crystal  space group  system  functional  remark  result  observed
klockmannite CuSe  P63/mmc  -1.5% biaxial strain in the (0001) plane  GGA-PBE  -  length of lattice vector a 3.972 Å; c lattice constant 17.67 Å; crystal density 5.884 g/cm³; mean distance to the closest neighbouring atom 2.364 Å; minimum first-shell distance around Se 2.293 Å; longest Se–X distance (X = first-shell neighbor) 2.495 Å  unstrained CuSe (hexagonal, P63/mmc): a = 3.94, c = 17.26 Å; unstrained CuSe (klockmannite, P63/mmc): density 6.121 g/cm³
ordered Ga$_{0.125}$Al$_{0.875}$N  Cm  -  GGA-PBEsol  -  length of lattice vector a 11.39 Å; b-axis lattice constant 3.122 Å; c lattice constant 10.81 Å; crystal density 3.638 g/cm³; mean distance to the closest neighbouring atom 1.894 Å; β (conventional cell) 118.3 deg  -
GeBiInTe$_{4}$  I-4m2  under 2 GPa pressure  GGA-PBE  -  length of lattice vector a 6.099 Å; c lattice constant 11.87 Å; crystal density 6.821 g/cm³; mean distance to the closest neighbouring atom 2.925 Å  -
MoNb$_{5}$N$_{6}$  P-6m2  -  r²SCAN  -  length of lattice vector a 2.944 Å; c lattice constant 17.16 Å; crystal density 8.306 g/cm³; mean distance to the closest neighbouring atom 2.215 Å  -
InCrO3  Pnma  -  GGA-PBEsol  not the ground state  length of lattice vector a 5.353 Å; b-axis lattice constant 7.543 Å; c lattice constant 5.159 Å; crystal density 6.850 g/cm³; mean distance to the closest neighbouring atom 2.010 Å  a = 5.354, b = 7.548, c = 5.16 Å (1.5 K, neutron powder diffraction, on the paper's own axes)
ReWS2Se2  P3m1  at 1.5 GPa  PBE+D3(BJ)  -  length of lattice vector a 3.170 Å; c lattice constant 12.30 Å; crystal density 9.182 g/cm³; mean distance to the closest neighbouring atom 2.438 Å; minimum first-shell distance around W 2.401 Å; longest W–X distance (X = first-shell neighbor) 2.526 Å  -
NbTi$_{2}$HfSi$_{4}$  Pmmm  -  r²SCAN  -  length of lattice vector a 3.657 Å; b-axis lattice constant 4.497 Å; c lattice constant 7.567 Å; crystal density 6.398 g/cm³; mean distance to the closest neighbouring atom 2.620 Å; minimum first-shell distance around Nb 2.605 Å  -
Ir$_{4}$VB$_{2}$P  I4/mcm  -  GGA-PBE  -  length of lattice vector a 6.174 Å; c lattice constant 10.21 Å  -
SnTiBa$_{2}$O$_{6}$  P4/mmm  +1.5% equibiaxial strain in (110)  GGA-PBEsol  -  length of lattice vector a 5.748 Å; c lattice constant 4.134 Å; crystal density 6.534 g/cm³; mean distance to the closest neighbouring atom 2.180 Å; minimum first-shell distance around Sn 2.064 Å; longest Sn–X distance (X = first-shell neighbor) 2.113 Å  -
TaCoW2  F-43m  -  GGA-PBEsol  not the ground state  length of lattice vector a 6.208 Å; crystal density 16.87 g/cm³; mean distance to the closest neighbouring atom 2.688 Å; minimum first-shell distance around W 2.688 Å; longest W–X distance (X = first-shell neighbor) 2.688 Å  -
ordered W$_{0.25}$Mo$_{0.75}$N  Imm2  -  LDA  -  length of lattice vector a 2.836 Å; b-axis lattice constant 11.30 Å; c lattice constant 4.911 Å; crystal density 11.14 g/cm³; mean distance to the closest neighbouring atom 2.149 Å; minimum first-shell distance around Mo 2.153 Å  -
SnPbS$_{2}$  R-3m  -  GGA-PBEsol  -  length of lattice vector a 4.116 Å; c lattice constant 20.17 Å; crystal density 6.563 g/cm³; mean distance to the closest neighbouring atom 2.894 Å  SnPbS2 (teallite, Pnma): density 6.57 g/cm³ (calculated from X-ray cell)
SbNbCSn  P3m1  under 0.5 GPa pressure  GGA-PBE  -  length of lattice vector a 3.282 Å; c lattice constant 8.965 Å; crystal density 6.859 g/cm³; mean distance to the closest neighbouring atom 2.331 Å; average of the 3 shortest interatomic distances from the Sb site 2.176 Å  -
IrCo2Ni  P3m1  +0.5% uniaxial strain along [1-100]  GGA-PBE  -  length of lattice vector a 2.625 Å; c lattice constant 16.35 Å; crystal density 12.60 g/cm³; mean distance to the closest neighbouring atom 2.497 Å; minimum first-shell distance around Ir 2.602 Å; longest Ir–X distance (X = first-shell neighbor) 2.628 Å  -
PbFCl  P6$_{3}$/mmc  -  GGA-PBE  -  length of lattice vector a 4.257 Å; c lattice constant 8.388 Å; crystal density 6.601 g/cm³; mean distance to the closest neighbouring atom 2.716 Å; minimum first-shell distance around Pb 2.458 Å; longest Pb–X distance (X = first-shell neighbor) 2.458 Å  PbFCl (matlockite, P4/nmm): density 7.12 g/cm³ (measured specific gravity)
MgSiO$_{3}$  Cm  -  GGA-PBEsol  -  length of lattice vector a 12.18 Å; b-axis lattice constant 2.813 Å; c lattice constant 5.988 Å; crystal density 3.366 g/cm³; mean distance to the closest neighbouring atom 1.744 Å; β (conventional cell) 105.0 deg  MgSiO3 (enstatite, Pbca): density 3.21 g/cm³ (specific gravity)
ordered Cs$_{0.5}$Rb$_{0.5}$Cl$_{4}$  Pc  +1.5% equibiaxial strain in (100)  GGA-PBE  doubtful  length of lattice vector a 9.254 Å; c lattice constant 10.49 Å; minimum first-shell distance around Cs 3.499 Å; longest Cs–X distance (X = first-shell neighbor) 4.427 Å  -
Ru$_{3}$NbTaTi  Pmm2  -2.25% equibiaxial strain in (001)  GGA-PBEsol  -  length of lattice vector a 2.980 Å; b-axis lattice constant 5.958 Å; c lattice constant 9.971 Å; crystal density 11.72 g/cm³; mean distance to the closest neighbouring atom 2.639 Å; minimum first-shell distance around Ta 2.622 Å  -
ordered Hf$_{0.4}$Zr$_{0.6}$O$_{2}$  I4/mmm  +2% equibiaxial strain in (001)  GGA-PBE  -  length of lattice vector a 3.678 Å; c lattice constant 25.33 Å; crystal density 7.662 g/cm³; mean distance to the closest neighbouring atom 2.230 Å; minimum first-shell distance around Zr 2.236 Å; longest Zr–X distance (X = first-shell neighbor) 2.238 Å  -
Ti4Co7Ge3Si3  R3m  at 2 GPa  r²SCAN  -  length of lattice vector a 10.59 Å; c lattice constant 6.497 Å; crystal density 7.161 g/cm³; mean distance to the closest neighbouring atom 2.373 Å; minimum first-shell distance around Co 2.275 Å; longest Co–X distance (X = first-shell neighbor) 2.688 Å  -
Sn$_{8}$Cu$_{5}$Au$_{3}$  Pm  +2% uniaxial deformation along [001]  GGA-PBEsol  -  length of lattice vector a 7.207 Å; b-axis lattice constant 4.199 Å; c lattice constant 10.60 Å; crystal density 9.621 g/cm³; mean distance to the closest neighbouring atom 2.634 Å; minimum first-shell distance around Au 2.619 Å  -
Mn$_{2}$CaO$_{4}$  C2/c  -  GGA-PBE  -  length of lattice vector a 6.861 Å; b-axis lattice constant 9.100 Å; c lattice constant 6.439 Å; crystal density 4.177 g/cm³; mean distance to the closest neighbouring atom 1.963 Å; β (conventional cell) 122.2 deg  Mn2CaO4 (marokite, Pbcm): density 4.64 g/cm³ (single crystal)
HfZr5N6  P-6m2  -  r²SCAN  -  length of lattice vector a 3.177 Å; c lattice constant 16.44 Å; crystal density 8.303 g/cm³; mean distance to the closest neighbouring atom 2.285 Å; minimum first-shell distance around Hf 2.268 Å; longest Hf–X distance (X = first-shell neighbor) 2.268 Å  -
SnZrSe$_{4}$  P-4m2  under 3 GPa pressure  GGA-PBE  -  length of lattice vector a 4.587 Å; c lattice constant 7.011 Å; crystal density 5.919 g/cm³; mean distance to the closest neighbouring atom 2.663 Å; minimum first-shell distance around Sn 2.707 Å; longest Sn–X distance (X = first-shell neighbor) 2.707 Å  -
SnSi2  Imm2  -  GGA-PBE  -  length of lattice vector a 4.138 Å; b-axis lattice constant 12.42 Å; c lattice constant 5.874 Å; crystal density 3.849 g/cm³; mean distance to the closest neighbouring atom 2.455 Å; minimum first-shell distance around Sn 2.598 Å  -
MoSnMn$_{2}$O$_{7}$  Cm  +2% equibiaxial strain in (001)  LDA  -  length of lattice vector a 6.816 Å; b-axis lattice constant 8.723 Å; c lattice constant 5.223 Å; crystal density 4.838 g/cm³; mean distance to the closest neighbouring atom 1.884 Å; minimum first-shell distance around Sn 1.956 Å  -
HfWO$_{4}$  Cmmm  -2.4% equibiaxial strain in (001)  GGA-PBE  -  length of lattice vector a 6.660 Å; b-axis lattice constant 6.830 Å; c lattice constant 3.154 Å; crystal density 9.869 g/cm³; mean distance to the closest neighbouring atom 2.028 Å; minimum first-shell distance around W 1.990 Å  -
Fe2Pt3Ni3  P4mm  -  GGA-PBEsol  -  length of lattice vector a 3.741 Å; c lattice constant 7.195 Å; crystal density 14.40 g/cm³; mean distance to the closest neighbouring atom 2.521 Å; minimum first-shell distance around Fe 2.455 Å; longest Fe–X distance (X = first-shell neighbor) 2.750 Å  -
VMoS2Se2  P3m1  +0.75% biaxial strain in the (0001) plane  PBE+D3(BJ)  -  length of lattice vector a 3.238 Å; c lattice constant 12.09 Å; crystal density 5.579 g/cm³; mean distance to the closest neighbouring atom 2.421 Å; minimum first-shell distance around V 2.345 Å; longest V–X distance (X = first-shell neighbor) 2.493 Å  -
CuCoPtNi  Pmmm  -1.5% biaxial strain in the (100) plane  LDA  -  length of lattice vector a 3.627 Å; b-axis lattice constant 3.538 Å; c lattice constant 3.560 Å; crystal density 13.67 g/cm³; mean distance to the closest neighbouring atom 2.510 Å; minimum first-shell distance around Ni 2.510 Å  -
InAu$_{2}$  Amm2  -3% equibiaxial strain in (001)  GGA-PBE  -  length of lattice vector a 4.264 Å; b-axis lattice constant 3.246 Å; c lattice constant 17.42 Å; crystal density 14.01 g/cm³; mean distance to the closest neighbouring atom 2.842 Å; minimum first-shell distance around Au 2.796 Å  -
ZrRu$_{2}$CaO$_{6}$  R32  under 10 GPa pressure  GGA-PBEsol  -  length of lattice vector a 5.569 Å; c lattice constant 11.55 Å; crystal density 6.897 g/cm³; mean distance to the closest neighbouring atom 2.010 Å; minimum first-shell distance around Ca 2.172 Å; longest Ca–X distance (X = first-shell neighbor) 2.172 Å  -